Calculated properties

We ran rev-vdW-DF2 on rhombohedral K2Sn2O3 [R-3m, #166] and found that its atomic volume is 21.4 A^3/atom. In the lab, it shows a volume of 21.28 Å³/atom (diffraction).